Compound	Symmetry	experiment	Theory	Result
C14H12Co3N2O12	P-1	-	r²SCAN+rVV10	net moment 0.07 μB per atom
AgVBr6	R-3	-	HSE06 hybrid DFT	calculated least direct gap 0.90 eV; calculated band gap with spin-orbit coupling 0.81 eV
Yb4Si2O7S3	I41/amd	volume 13.87 Å³/atom (diffraction)	r2SCAN meta-GGA	volume 14.3 Å³ per atom
AlI4Na	Pnma, No. 62	-	r²SCAN+rVV10	distance to the next valence band 0.00 eV
PRuTi	Pnma, No. 62	-	r2SCAN meta-GGA	electrons per atom (filled shells, Ti 3d) 2.9; band centre from the Fermi level (filled shells, Ti 3d) -2.27 eV; electrons per atom (filled shells, Ru 4d) 7.3; band centre from the Fermi level (filled shells, Ru 4d) -3.12 eV; electrons per atom (filled shells, P 3p) 3.6; band centre from the Fermi level (filled shells, P 3p) -5.24 eV
Fr2AgScBr6	Fm-3m	-	r²SCAN+rVV10	energy of formation -1.74 eV per atom
N3Sr3Ta	P6_3/m, No. 176	-	r²SCAN shifted to the HSE06 gap	refractive index at 589 nm (across c) 2.77; refractive index at 589 nm (along c) 1.58
Si2Se3S	Cm	-	r²SCAN+rVV10 shifted to the HSE06 gap	refractive index at 589 nm (at 43° from c) 2.19; refractive index at 589 nm (at 12° from a) 2.26; refractive index at 589 nm (along b) 2.48
Cl12Cs4InMn3	Im-3m, No. 229	-	r²SCAN+U+rVV10	electrons per atom (filled shells, Cs 5p) 6.0; band centre from the valence band top (filled shells, Cs 5p) -8.46 eV; electrons per atom (filled shells, Mn 3d) 5.2; band centre from the valence band top (filled shells, Mn 3d) -4.66 eV; electrons per atom (filled shells, In 5s) 1.3; band centre from the valence band top (filled shells, In 5s) -4.27 eV
Ca3CoO6Zn	C2/c, No. 15	-	r²SCAN+U shifted to the HSE06 gap	refractive index at long wavelengths 2.15; electronic permittivity 4.61; refractive index at 589 nm 2.26; birefringence at long wavelengths 0.106; birefringence at 589 nm 0.140; Abbe number 11
Co4Mn3Si	I4/mmm, No. 139	-	r2SCAN meta-GGA	net moment 1.62 μB per atom
Li8AuCd3	Cm	-	r2SCAN meta-GGA	energy of formation -0.26 eV per atom
CaIr2TaTi	I-4m2, No. 119	-	r2SCAN meta-GGA	states at the Fermi level 0.61 per eV per atom
BiS2	C2/m, No. 12	-	r²SCAN+rVV10	field gradient Vzz (Bi) -20.9 ×10²¹ V/m²; field gradient's asymmetry (Bi) 0.29; quadrupole coupling size (Bi) 214 MHz; highest NQR line (Bi) 35.4 MHz
ordered VW1.5Mo0.5	C2/m, No. 12	-	r2SCAN meta-GGA	states at Fermi level with spin-orbit coupling 0.49 per eV per atom
AuBaGa	P6_3/mmc, No. 194	-	r2SCAN meta-GGA	mean Bader charge (Ba) 1.28 e; mean Bader charge (Au) -1.14 e; mean Bader charge (Ga) -0.13 e